First-principles data

Formula & Space group & System & Theory & Remark & Theoretical smallest direct gap [eV] & expt. \\
\hline
Sn3Ge3N8 & C2 & -0.5% uniaxial strain along [100] & HSE06@PBE & - & 1.880 & - \\
ordered Bi$_2$S$_{1.5}$Te$_{1.5}$ & - & 2D sheet & HSE06 & - & 1.786 & - \\
GeSi3 & R3m & +1.2% uniaxial strain along [0001] & GFN1-xTB (tight binding) & - & 0.947 & - \\
Zr$_3$Si$_3$N$_8$ & R3, no. 146 & -1.5% isotropic strain within the (0001) plane & HSE06@PBE & - & 3.933 & - \\
2H-CrSe$_2$ & - & - & PBE0 & - & 1.902 & CrSe2 (1H (trigonal prismatic) monolayer, P63/mmc): band gap = 0.75 eV (monolayer, film, nanostructure, scanning tunneling spectroscopy) \\
alpha-BeSO$_4$ & - & P = 8 GPa & HSE06@PBE & - & 9.997 & - \\
InAlPAs & P3m1 & - & HSE06 & - & 1.633 & - \\
BiCa$_4$SbO & I4mm, no. 107 & - & HSE06@PBE & - & 1.966 & - \\
Ba3Zr2S7 & I4/mmm & -1.6% biaxial strain in the (001) plane & GGA-PBE & - & 0.767 & unstrained Ba3Zr2S7 (P42/mnm): band gap = 1.28 eV (single crystal, 295 K, photoluminescence peak) \\
Mo2SSe2Te & Cm & - & PBE+D3(BJ) & - & 0.866 & - \\
Tl$_6$SiGeF$_{14}$ & Cmmm, no. 65 & - & HSE06@PBE & - & 4.664 & - \\
Na$_2$KCl$_3$ & Immm, no. 71 & under uniaxial strain of +1% in the [100] direction & HSEsol & - & 6.264 & - \\
Mg2GeSiN4 & P21 & +0.5% biaxial strain in the (010) plane & PBE0@PBE & - & 5.560 & - \\
Al$_6$PAs$_3$Sb$_2$ & Cm, no. 8 & P = 4 GPa & GGA-PBE & - & 0.992 & - \\
zinc-blende BeSe & F-43m & +2% uniaxial strain along [110], other dimensions held & GW (G0W0 from PBEsol) & - & 5.480 & unstrained BeSe (zincblende, F-43m): smallest direct gap = 5.5 eV (direct gap at zone centre) \\
Ca$_3$NCl$_3$ & Pm$\bar{3}$m, no. 221 & P = 0.5 GPa & LAK & - & 1.782 & - \\
AlGa$_2$Sb$_3$ & P3m1, no. 156 & ε$_{biax}$ = +2% in the (10$\bar{1}$0) plane, all other strains zero & GGA-PBEsol & doubtful: the gap is so narrow that the bands may be crossed or inverted & 0.017 & - \\
ordered Sn$_{0.1}$Si$_{0.4}$Ge$_{0.5}$ & Imm2, no. 44 & - & HSE06@PBE & - & 0.825 & - \\
ordered Ge$_{0.25}$Si$_{0.75}$O$_2$ & C2, no. 5 & - & HSE06@PBE & - & 6.832 & - \\
ordered GaSe$_{0.5}$S$_{0.5}$ & P6$_3$mc, no. 186 & - & r²SCAN+D4 & - & 1.793 & - \\
Tl$_3$AsS$_3$ & R3m, no. 160 & applied [0001]–[11$\bar{2}$0] shear of +6.75% & GW (G0W0 from PBE) & - & 1.265 & - \\
Ga$_3$In$_2$AlAs$_6$ & P31m, no. 157 & - & GGA-PBEsol & doubtful: the gap is so narrow that the bands may be crossed or inverted & 0.030 & - \\
ordered Hf$_{0.25}$Zr$_{0.75}$O$_2$ & Pm, no. 6 & -1.2% isotropic strain within the (001) plane & HSE06@PBE & - & 6.314 & - \\
ordered Hf$_{0.5}$Zr$_{0.5}$O$_2$ & P4/mmm, no. 123 & at the lattice parameters of HfTiO$_4$ & GGA-PBEsol & - & 3.567 & - \\